Compound; Space group; Case; Theory; Remark; Result; experiment
Si; -; -; PBEsol; -; "TO phonon frequency at Γ 509 1/cm; LO phonon frequency at Γ 509 1/cm"; zone-centre TO phonon 508 cm⁻¹ (diamond, 300 K, Raman phonon), zone-centre LO phonon 521 cm⁻¹ (diamond, 298 K, Raman scattering)
Ti2GaN MAX phase; -; -; AM05; -; cell volume per atom 12.6 Å³/atom; -
YbAgGe; P-62m; -; r2SCAN0; -; "lattice constant a 7.045 Å; cell parameter along the c axis 4.155 Å"; a = 7.05, c = 4.14 Å (hexagonal ZrNiAl-type, 300 K, diffraction)
α-Sm; R-3m; -; SCAN; -; "lattice constant a 3.625 Å; cell parameter along the c axis 26.060 Å"; a = 3.621, c = 26.25 Å
perovskite SmScO3; -; at the r2SCAN geometry; DD-r2SCANH; 4f levels left out; calculated electronic band gap 7.13 eV; SmScO3 (Pnma): optical gap 5.55 eV (from extrapolating the direct absorption edge, at an unstated temperature, by spectroscopic ellipsometry, on a film)
B2 CsI; -; -; r2SCAN+D3; -; bulk modulus B0 13 GPa; bulk modulus 12.6 GPa
cotunnite-type BaI2; -; based on the r²SCAN-rVV10 crystal structure; RPA; -; formation energy -2.11 eV atom⁻¹; formation enthalpy -602 kJ/mol, or -2.08 eV/atom (298 K)
α-AlH3; -; -; OFR2; -; "lattice constant a 4.386 Å; cell parameter along the c axis 11.746 Å"; a = 4.449, c = 11.804 Å (α)
alpha-CoI2; P-3m1; -; B3LYP; it relaxed far from the starting structure; calculated electronic band gap 2.85 eV; -
karrooite (MgTi2O5); -; -; MS2; -; bulk modulus B0 177 GPa; bulk modulus 167 GPa (single crystal, high-pressure single-crystal X-ray diffraction to 8 GPa)
InBr; Cmcm; -; vdW-DF2; -; "lattice constant a 4.684 Å; length of lattice vector b 13.255 Å; cell parameter along the c axis 4.931 Å"; a = 4.46, b = 12.39, c = 4.73 Å (diffraction, on the paper's own axes)
spinel CdCr2S4; -; -; PBEsol; of the electrons alone, at long wavelengths; "refraction index 3.31; birefringence 0.000"; refractive index 2.84 (spinel, at 10000 nm, 298 K, ellipsometry)
Hg2SO4; P2/c; -; HSE06+D3; -; calculated Eg^dir 4.21 eV; -
kamiokite (Fe2Mo3O8); -; -; B3LYP; -; calculated Eg^dir 2.33 eV; band gap 1.0 eV (polar hexagonal A2Mo3O8 (kamiokite type), single crystal, optical transmittance)
A15 Mo3Ga; -; -; optB86b-vdW; -; formation energy -0.16 eV atom⁻¹; formation enthalpy -66.4 kJ/mol (powder, high-temperature direct synthesis calorimetry)
hexagonal close-packed Tm; -; -; rev-vdW-DF2; -; "elastic modulus C33 96.0 GPa; elastic modulus C44 30.7 GPa; elastic modulus C66 31.4 GPa"; C33 81.5 GPa (ultrasonic velocities at room temperature), C44 28.2 GPa (ultrasonic velocities at room temperature)
orthorhombic GeS; Pnma; -; BEEF-vdW; -; cell volume per atom 23.5 Å³/atom; volume 20.54 Å³/atom (diffraction)
B1 LiH; -; -; optB86b-vdW; -; "G (polycrystalline average) 42.9 GPa; orientation-averaged Young's modulus 91.6 GPa; ν_iso 0.0671; elastic modulus C11 81.7 GPa; elastic modulus C12 12.1 GPa; elastic modulus C13 12.1 GPa"; shear modulus 35.9 GPa (polycrystal, 298 K, 6Li isotope, ultrasound), Young's modulus 77.6 GPa (polycrystal, 298 K, 7Li isotope, ultrasound), Poisson's ratio 0.086 (polycrystal, 298 K, 6Li isotope, ultrasound), C11 63.6 GPa (single crystal, ultrasonic sound velocity), C12 14.93 GPa (single crystal, 298 K, 7Li isotope, adiabatic)
ZnO; -; -; HSE06; without LO-TO splitting; ω_max(Γ) 550 1/cm; highest zone-centre phonon 552 cm⁻¹ (the silent B1 mode, at 10 K, by inelastic neutron scattering, on a single crystal)
211 MAX phase V2AlC; -; -; B3LYP; -; "lattice constant a 2.914 Å; cell parameter along the c axis 12.999 Å"; a = 2.91, c = 13.14 Å (powder, XRD)
cotunnite-type CaH2; Pnma; -; BEEF-vdW; -; cell volume per atom 12.2 Å³/atom; volume 12.23 Å³/atom (293 K, diffraction)
CaGa2O4; Pna21; -; PBE; -; εs 12.3; CaGa2O4 (phase not stated): static permittivity 10.6 (ceramic, microwave frequency, sintered at 1275 C)
MAX-phase Cr2AlC; -; -; LDA; -; "G (polycrystalline average) 152 GPa; orientation-averaged Young's modulus 368 GPa; ν_iso 0.213; elastic modulus C11 413 GPa; elastic modulus C12 95.5 GPa; elastic modulus C13 128 GPa"; shear modulus 105 GPa (polycrystal, ultrasonic speeds of sound), Young's modulus 285 GPa (ceramic), Poisson's ratio 0.2
Tl3TaS4; I-43m; based on the r²SCAN-rVV10 crystal structure; DD-RSH-CAM with spin-orbit coupling; -; calculated Eg^dir 3.25 eV; optical gap 2.6 eV (optical transmittance edge)
Tl2Hg3Se4; C2/c; based on the r²SCAN-rVV10 crystal structure; LAK; -; calculated electronic band gap 1.62 eV; optical gap 1.57 eV (at an unstated temperature)
Ca3Fe2Si3O12; Ia-3d; -; PBE0; -; calculated Eg^dir 4.77 eV; -
thenardite-type Ag2SO4; -; -; B3LYP; -; calculated Eg^dir 3.50 eV; -
Zr5Pb3; P63/mcm; -; PET-OMat (a learned potential that was trained on PBE), at its own relaxed structure and not DFT's; -; cell volume per atom 23.8 Å³/atom; volume 23.04 Å³/atom (diffraction)
chalcopyrite ZnSnP2; -; -; PBEsol; -; "elastic modulus C33 111 GPa; elastic modulus C44 53.5 GPa; elastic modulus C66 53.4 GPa"; -
zabuyelite (Li2CO3); C2/c; -; HSE06; -; cell volume per atom 9.8 Å³/atom; volume 9.74 Å³/atom (diffraction)
LuN; Fm-3m; -; BEEF-vdW; -; lattice constant a 4.783 Å; a = 4.756 Å (rock salt)
ScRh3; Pm-3m; -; r2SCAN0; -; lattice constant a 3.867 Å; a = 3.898 Å (diffraction)